Calculated properties

formula; symmetry; case; functional; remark; result; expt.
Ba2SiSSe3; P21/m; -; PBE0-1/3; -; "calculated max. energy gap near E_F 4.726 eV; calculated ε(lowest unoccupied) − ε(highest occupied) 4.726 eV"; -
Ba2La2CoTe2O12; R-3; -; hybrid DFT (HSE06); -; "calculated max. energy gap near E_F 3.851 eV; calculated ε(lowest unoccupied) − ε(highest occupied) 3.851 eV; maximum site-projected spin moment 2.701 μ_B"; ordered moment = 0.63 μB (for Co, 1.6 K, powder neutron diffraction)
ScAuAl; P-62c; -; hybrid DFT (HSE06); -; heat of formation -0.83 eV per atom; -
ordered CdGeP1.5As0.5; C2; -; GAM; -; heat of formation -0.02 eV per atom; -
AgHg2InSe2S2; Fmm2; -; DFT (PBEsol); doubtful: the gap is so narrow that the bands may be crossed or inverted; calculated band gap 0.02 eV; -
MgBi4O8; P-1; F substituting for O (next to 3 Bi), 6.25% F; DFT (r2SCAN); -; "total spin moment m_s of the cell 1 μ_B; maximum site-projected spin moment 0.191 μ_B"; -
strontium orthogermanate; P21/c; P replacing O (site 1 of 4), 1 in 16; DD-r2SCANH; -; "calculated max. energy gap near E_F 3.344 eV; calculated ε(lowest unoccupied) − ε(highest occupied) 3.344 eV; total spin moment m_s of the cell 1 μ_B; maximum site-projected spin moment 0.420 μ_B"; -
Mg5Rh6Bi; C2/m; -; vdW-DF-C09; -; D(E) averaged from about 0.4 eV below to about 0.4 eV above E_F 0.392 states/eV per atom; -
Zn2WO4; C2/c; -; TASK; -; "calculated max. energy gap near E_F 1.728 eV; calculated ε(lowest unoccupied) − ε(highest occupied) 1.728 eV"; -
CoPt2Cu2(10-11); R-3m; 4.6 Å film; DFT (r2SCAN); -; surface energy 1.89 J m⁻²; -
β-silver aluminate; -; P replacing O (3-fold site), 1 in 16; hybrid DFT (HSE06); -; "cell length a 5.399 angstrom; unit-cell parameter b 7.105 angstrom; c-axis lattice parameter 5.571 angstrom; average distance from the dopant site to its 2 nearest neighbors 2.323 angstrom; change in average atomic volume 3.858 %"; -
RhPtGe2(010); Pmn21; 16.6 Å film; PET-OMat-S (machine-learned potential); -; surface energy 1.62 J m⁻²; -